PBE run on rhombohedral NiS finished: lattice constant a = 9.571 Å, lattice constant c = 3.145 Å; vs observed: a = 9.61, c = 3.14 Å (millerite)
HSE06 run on Zr2Ag (I4/mmm) finished: volume = 21.5 Å³/atom; vs observed: volume 21.08 Å³/atom (diffraction)
PBE run on CsSbSe2 (P2_1/c, no. 14) finished: computed band gap = 1.15 eV
BLYP run on NbS2Cl2 (C2/m, no. 12) (remark: it relaxed far from the starting structure) finished: energy of formation = -1.05 eV/atom
r2SCAN+D3 run on K2Si4O9 (P6_3/m, no. 176) finished: lattice constant a = 6.582 Å, lattice constant c = 9.512 Å; vs observed: a = 6.612, c = 9.51 Å (diffraction)
r2SCAN run on chalcopyrite ZnSnAs2 finished: energy of formation = -0.26 eV/atom; vs observed: formation enthalpy -58.6 kJ/mol
r2SCAN+D3 run on CdCr2Se4 spinel (remark: D3 may have made this false) finished: lattice constant a = 10.743 Å; vs observed: a = 10.74 Å (cubic spinel, 300 K, X-ray diffraction)
vdW-DF2 run on Zn2MoO4(SeO3) (P2_1, no. 4) finished: lattice constant a = 5.256 Å, lattice constant b = 8.665 Å, lattice constant c = 7.493 Å, cell angle β = 99.52 degrees